Tl3BiAs2 in P3m1 was studied in r2SCAN, where its volume equals 28.9 A^3/atom. Within r2SCAN, Ba2BiNbO6 in Fm-3m, #225 is found to have a conduction-band effective mass of 2.37 mₑ. Within r²SCAN, from the optical spectrum, SrPtSn in Pnma is found to have a Drude plasma energy ħω_p of 3.47 eV. Within r²SCAN+rVV10 with independent particles and HSE06's gap, at long wavelengths, Ca3Ti2ON4 in Immm, #71 is found to have an independent-particle birefringence Δn in the long-wavelength limit of 0.074 and a zero-frequency IPA refractive index n(0) of 2.45. Within r²SCAN+rVV10, Nb3TeI7 in P63mc, #186 is found to have a volume of 32.2 A^3/atom. Within r²SCAN+rVV10, Lu2MgRh in Fm-3m, #225 is found to have a magnetization M of 0.00 μB/atom. AgScP2Se6 in P-31c, #163 was studied in HSE06+D3, where its calculated energy gap equals 2.33 eV. Zr3Tc3BeSi2 in P-62m, #189 was studied in r2SCAN, where its volume equals 15.6 A^3/atom. Sc2RuSi in Fm-3m, #225 was studied in PBEsol, where its heat of formation equals -0.62 eV/atom. Within r2SCAN, HoCuSnCl6 in R-3, #148 (remark: without LO-TO splitting) is found to have a maximum zone-center phonon frequency (no LO-TO splitting) of 301 cm-1. Within r2SCAN, Cs3AsO4 in Fmm2, #42 is found to have a magnetization M of 0.00 μB/atom. Li4BN2(N3) in P2/m, #10 was studied in r2SCAN, where its high-frequency dielectric constant equals 3.00, its lowest zone-center optical phonon frequency equals 142 cm-1 and its wavenumber of the highest vibrational mode at the Brillouin zone center with TO–LO splitting equals 2219 cm-1. KCu3Se2 in P-3m1, #164 was studied in r2SCAN, where its volume equals 25.4 A^3/atom. Within Boltzmann equation in r²SCAN, CuP2 in P21/c, #14 is found to have a proportion of the phonon thermal conductivity due to interband tunnelling at 300 K in r2SCAN of 6 %, a mean κ_lat at T = 300 K obtained by solving the phonon Boltzmann equation with r2SCAN force constants of 2.90 W/mK, a ratio of κL in the most conductive direction to that in the least conductive at 300 K (Boltzmann transport, r²SCAN) of 1.29, a worst-direction phonon thermal conductivity kph at 300 K (Boltzmann transport, r2SCAN) of 2.59 W/mK and a mode-averaged phonon linewidth normalized by frequency at 300 K with the r2SCAN meta-GGA of 3.2 %. Experiment gives it a thermal conductivity of 3.57 W/(m K) (single crystal, along a, 300 K, less the electrons' part, steady-state comparative method). PtSiSb in P21/c was studied in r2SCAN, where its heat of formation equals -0.51 eV/atom. Within DD-r²SCANH with spin-orbit coupling, Sr3BiN in Pm-3m, #221 is found to have a DD-r²SCANH direct–fundamental gap difference Eg,dir − Eg of 0.00 eV. Within HSE06, SbPO4 in P21/m is found to have a volume of 14.6 A^3/atom. Within r²SCAN+rVV10, Ag2FeGaS4 in I-4, #82 is found to have a conduction-band effective mass of 4.45 mₑ. Within r²SCAN+rVV10, CdSiP2 in I-42d is found to have a pressure dependence of the mean index of refraction d⟨n⟩/dP of -3.42 10⁻³ per GPa, a largest stress-optical coefficient of 39.1 per TPa, a max. AOFM for longitudinal acoustic waves of 16.65 10⁻¹⁵ s³/kg and a max. Brillouin FOM (n⁷p²/ρv) of 158.6 10⁻⁹ m² s/kg. Within r2SCAN, CaZnP2 in P4/mmm, #123 is found to have a width of the energy window where the principal components of Re ε differ in sign of 0.00 eV, a CIELAB chroma C*ab of 6, a L* value of 80, an a* (redness/greenness) of 4, a yellowness (b*) of 5 and a minimum ħω_p over polarizations of 3.90 eV. Cs5AgCl4 in R-3m was studied in HSE06, where its calculated direct gap Eg^dir equals 2.33 eV. SrHgS2 in I-42d (element: Sr) was studied in PET-MAD, harmonic (on a structure that the potential relaxed and DFT didn't), where its MLIP-predicted lowest ω_opt(Γ) (< 0 if imaginary) equals 35 cm-1, its ω_max(Γ) (MLIP, no LO-TO splitting) equals 263 cm-1, its lowest vibrational wavenumber among modes that double the unit cell (machine-learned force field, negative when imaginary) equals -17 cm-1, its frequency of the most unstable phonon mode with a machine-learned interatomic potential (negative, or 0 if all modes are stable) equals -24 cm-1 and its upper limit of the phonon spectrum predicted by an ML potential equals 288 cm-1. La3CdO in Pm-3m was studied in PBEsol, at 300 K with vibrations, where its V(300 K) from PBEsol including phonons equals 25.33 A^3/atom. In2AsP3O12 in P63, #173 was studied in PBE0, where its calculated direct gap Eg^dir equals 6.27 eV and its mass density equals 4.02 g cm⁻³. cubic ScN was studied in r2SCAN, where its calculated direct gap Eg^dir equals 1.29 eV. When ScN (Fm-3m) is measured, the smallest direct gap is 2.1 eV (rock-salt). Within r2SCAN, Cs2AgGeCl5 in Cm, #8 is found to have a mass density of 3.61 g cm⁻³, a decomposition energy (negative if stable) of 21 meV per atom and a cohesive energy (E_coh) of 3.11 eV/atom. RbYS2 in R-3m was studied in the Bethe-Salpeter equation (on r²SCAN's bands), where its BSE-calculated electron–hole binding energy of the lowest-lying spin-singlet exciton equals 0.526 eV, its E(first bright exciton) − E(S1) equals 0.000 meV, its offset above S1 of the lowest singlet exciton that is not optically dark equals 0.000 meV, its total oscillator strength of the first bright excitonic transition equals 0.49 per nm³, its oscillator strength f of the lowest-energy bright exciton, maximized over light polarization equals 0.7 per nm³ and its singlet–triplet energy gap ΔEST equals 128.6 meV. Within r²SCAN+rVV10, alpha-TeO2 in P41212 is found to have a volume of 14.6 A^3/atom. As measured, TeO2 (P41212) has a volume of 14.70 Å³/atom (diffraction). Within HSE06, Te3O8 in C2, #5 is found to have a calculated energy gap of 3.17 eV. Within HSE06, PbGeO3 in P4mm is found to have a volume of 12.9 A^3/atom. As measured, PbGeO3 (R-3) has a volume of 17.08 Å³/atom (293 K, diffraction). CaHgO2 in R-3m was studied in r²SCAN+rVV10, where its maximum eigenvalue of the hole effective-mass tensor equals 2.33 mₑ, its VB1–VB2 splitting at the VBM equals 0.00 eV, its closest approach in energy of the next band to the lowest conduction band in the vicinity of the CBM equals 2.27 eV, its minimum VB1–VB2 splitting over states near the VBM equals 0.00 eV, its energy separation between the CBM and the opposite-spin conduction band edge equals 0.00 eV and its magnitude of the exchange splitting of the valence band edge equals 0.00 eV. Within r2SCAN, Nd2Ti2O5Se2 in Cmmm, #65 (remark: without LO-TO splitting) is found to have a maximum zone-center phonon frequency (no LO-TO splitting) of 922 cm-1.